Computed values

## praseodymium neodymium telluride PrNdTe [I4/mmm]
r2SCAN results
ratio of the second-greatest to the greatest of the three principal plasma energies: 1
share of sunlight that a flat surface absorbs: 43 %
transmittance of daylight through a film 10 nm thick: 36 %
plasmonic quality −ε1/ε2 at 633 nm: 0.38
reflectance at 633 nm: 58 %
contrast of the reflectance between polarisations at 633 nm: 19 points

## Ag2CuCoO4 [P2/m]
r2SCAN results
density: 7.41 g/cm³
energy above competing phases: 0 meV/atom
cohesive energy: 3.97 eV/atom

## Hf3SiO8 [C2], (10-3) surface
r2SCAN results
surface energy: 1.6 J/m2

## Mn2Ga3 [P4132], (111) surface
r2SCAN results
surface energy: 1.1 J/m2

## manganese gallium carbide Mn<sub>6</sub>Ga<sub>2</sub>C [P4/mmm]
r2SCAN, quasi-harmonic to first order results
mean linear thermal expansion at 300 K by r2SCAN: 11.64 10⁻⁶/K
mean linear thermal expansion from 300 to 1000 K by r2SCAN: 12.5 10⁻⁶/K
mean Grüneisen parameter at 300 K by r2SCAN: 1.19
thermal pressure coefficient at 300 K by r2SCAN: 3.34 MPa/K

## barium aluminum telluride BaAl<sub>2</sub>Te<sub>4</sub> [P4/nbm]
HSE06 results
calculated band gap: 2.3 eV

## GdNi [Cmcm]
r2SCAN results
formation energy: -0.3 eV/atom
experiment: formation enthalpy -60.6 kJ/mol (powder, direct synthesis calorimetry)

## ilmenite-type ZnSnO<sub>3</sub> [R-3], temperature: 300
Boltzmann equation in PET-MAD, on a structure that the potential relaxed and DFT didn't results
share of the lattice thermal conductivity that is tunnelling between modes at 300 K by the Boltzmann equation in a learned potential: 5.35 %
share of the heat-carrying phonons' scattering that is by four-phonon collisions at 300 K by the Boltzmann equation in a learned potential: 9.6 %
free path beyond which half of the heat is carried at 300 K by the Boltzmann equation in a learned potential: 35.7 nm
lattice thermal conductivity along a at 300 K by the Boltzmann equation in a learned potential: 6.94 W/(m K)
lattice thermal conductivity along b at 300 K by the Boltzmann equation in a learned potential: 6.94 W/(m K)
lattice thermal conductivity along c at 300 K by the Boltzmann equation in a learned potential: 5.85 W/(m K)

## niobium germanide Nb<sub>2</sub>Ge [Pnma]
HSE06 with spin-orbit coupling results
separation of the Weyl points nearest the Fermi level by HSE06: 0.00 Å⁻¹
log10 of the conduction electrons per cm³ at 300 K by HSE06: 21.11

## magnesium tin oxide MgSnO<sub>3</sub> [Pnma]
r2SCAN with the gap of HSE06, with independent particles results
film's extinction coefficient k at 193 nm: 0.32
film's refractive index n at 193 nm: 2.14

## Ag2BeSiS4 [I-4]
HSE06 results
calculated least direct gap: 3.56 eV

## Ba5Nb3O13 [P63/m]
r2SCAN, with HSE06's ε∞ results
highest vibration at Γ, with the longitudinal shift: 838 cm⁻¹
width of negative permittivity between 770 and 1250 cm⁻¹: 37.4 cm⁻¹

## ordered Ga<sub>0.75</sub>Al<sub>0.25</sub>N [Pm]
HSE06 results
calculated band gap: 3.7 eV
experiment: Ga0.75Al0.25N (alloy, P63mc): band gap 3.95 eV (film, 106 nm, 300 K, spectroscopic ellipsometry)

## double perovskite Sr<sub>2</sub>LaBiO<sub>6</sub>
r2SCAN+rVV10 results
lattice thermal conductivity in its best direction at 300 K by the Boltzmann equation in r2SCAN: 2.25 W/(m K)

## CuAl<sub>3</sub>P<sub>2</sub>Te<sub>2</sub> [P-4m2]
TASK results
calculated band gap: 1.2 eV

## manganese gallium selenide MnGa<sub>2</sub>Se<sub>4</sub> [I-4]
r2SCAN+rVV10 results
net magnetic moment: 0.0 μB/atom

## titanium molybdenum carbide Ti<sub>2</sub>Mo<sub>2</sub>C<sub>3</sub> [R-3m]
r2SCAN results
net magnetic moment: 0.0 μB/atom

## Ba3Nb2O7 [I4/mmm]
r2SCAN results
volume: 15 Å³/atom

## kesterite-type CuZn<sub>2</sub>InS<sub>4</sub>
an optimally tuned hybrid (PBE-based, with a spin-orbit correction) results
calculated excess of the least direct gap over the band gap, by the optimally tuned hybrid: 0.00 eV

## Zn2GeSe4 [I-4], (101) surface
r2SCAN results
remark: may be polar
surface energy: 0.6 J/m2

## scandium indium nitride Sc<sub>2</sub>InN [P6<sub>3</sub>/mmc]
r2SCAN, from the Fermi surface results
mean plasma frequency: 4.26 eV

## cobalt ruthenium fluoride CoRuF<sub>6</sub> [R-3]
Meep, on r2SCAN with the gap of HSE06 results
wire-grid extinction ratio at 193 nm: 16.5 dB
wire-grid transmittance at 193 nm: 35 %

## potassium nickel oxide K<sub>2</sub>NiO<sub>2</sub> [I4/mmm], temperature: 300, grain: 1
r2SCAN+U results
share of the heat-carrying phonons' scattering that is by four-phonon collisions at 300 K by the Boltzmann equation in r2SCAN+U: 19.1 %
free path beyond which half of the heat is carried at 300 K by the Boltzmann equation in r2SCAN+U: 12.2 nm

## Au-Pb compound Au<sub>4</sub>Pb<sub>3</sub> [Cmcm], (114) slab
r2SCAN results
surface energy: 0.6 J/m2

## indium telluride In<sub>2</sub>Te<sub>3</sub> [Cc]
HSE06 results
calculated band gap: 1.3 eV
experiment: In2Te3 (F-43m): band gap 1.0 eV (298 K)

## niobium chloride NbCl<sub>4</sub> [C2/m]
Slack's formula on r2SCAN+rVV10's elastic constants results
lattice thermal conductivity at 300 K by Slack's formula: 0.941 W/(m K)

## rhodium zirconium silicide Rh<sub>2</sub>ZrSi [Pnma]
r2SCAN results
width of the hyperbolic range of photon energy: 0.00 eV
chroma C*: 1
lightness L*: 78
redness a*: -1
yellowness b*: -1
least plasma energy over polarisations: 1.97 eV

## NaInP2Se6 [Fdd2], (110) surface
r2SCAN results
surface energy: 0.2 J/m2

## CrPSe<sub>3</sub> [C2/m]
Boltzmann equation in r2SCAN+rVV10 results
share of the lattice thermal conductivity that is tunnelling between modes at 300 K by the Boltzmann equation in r2SCAN: 5.92 %
mean width of the phonons, as a share of their frequency, in r2SCAN with dispersion forces at 300 K: 1.8 %

## zirconium tin oxide ZrSnO<sub>4</sub> [Cmmm]
ensemble Monte Carlo (on r2SCAN's valleys corrected by HSE06) results
fall of the electrons' velocity between the field of its maximum and twice that field: 16 %
maximum drift velocity of electrons: 2.132 10⁷ cm/s
field at which electrons reach 90% of their maximum velocity: 440 kV/cm
electron mobility along the field by Monte Carlo: 210 cm²/(V s)
mean energy of electrons at 100 kV/cm: 0.055 eV
mean velocity of electrons over their first 50 nm at 100 kV/cm: 1.02 10⁷ cm/s

## BiAsO4 [I41/a]
r2SCAN's bands fitted to HSE06's (with spin-orbit coupling) results
band gap of the bands used, in HSE06 with spin-orbit coupling: 3.86 eV

## scandium zirconium nitride ScZr<sub>2</sub>N<sub>3</sub> [Immm]
PBEsol results
phonon-limited resistivity at 300 K along the best direction: 10.02 μΩ cm
ratio of the highest to the lowest resistivity by direction: 1.39
phonon-limited resistivity at 77 K by Ziman's formula: 0.64 μΩ cm
rise of the phonon-limited resistivity with temperature at 300 K: 0.472 % per K
Drude lifetime of the electrons at 300 K: 9.0 fs
plasma energy in PBEsol: 6.98 eV